Crystal, Symmetry, Case, Method, Remark, Highest zone-center phonon [cm-1], measured
SnInAg, F-43m, -, PBE, without LO-TO splitting, 120, -
GdLaO2Se, P3m1, -, MACE-MPA-0 (machine-learned potential), without LO-TO splitting, 380, -
MoTaSe4, -, "two-dimensional crystal, in-plane uniaxial ε = +3%, ⊥ shortest lattice translation, other dimensions kept constant", PBE, without LO-TO splitting, 292, -
BAs (boron arsenide), Fmm2, -, rVV10, without LO-TO splitting, 805, "BAs (zinc blende, F-43m): highest zone-centre phonon 698 cm⁻¹ (single crystal, 294 K, Raman spectroscopy)"
GaMgSe2I, P2/m, -, PBEsol, without LO-TO splitting, 292, -
ordered Si0.5Ge0.25Sn0.25, P-4m2, -, GFN1-xTB (tight binding), without LO-TO splitting, 351, -
WC-type molybdenum mononitride, P-6m2, biaxially strained by -3% in the (0001) plane, PBEsol, without LO-TO splitting, 550, -
BiSb (bismuth antimonide), R3m, "uniaxial [0001] strain of +4.5%, laterally clamped", LDA, without LO-TO splitting, 127, -
BaSrO2, R-3m, -, LDA, without LO-TO splitting, 414, -
KTlBr2, P-3m1, on the lattice of KTlI2, LDA, without LO-TO splitting, 97, -
β-gallium nitride, -, biaxially strained by +1% in the (001) plane, r²SCAN, without LO-TO splitting, 541, unstrained GaN (F-43m): highest zone-centre phonon 552 cm⁻¹
AuAgTe, Cmcm, uniaxial strain ε = -3% along [001], PET-OMat-S+D3(BJ) (machine-learned potential), doubtful: it relaxed to a cell whose proportions differ from the given one's by over 8%; without LO-TO splitting, 183, -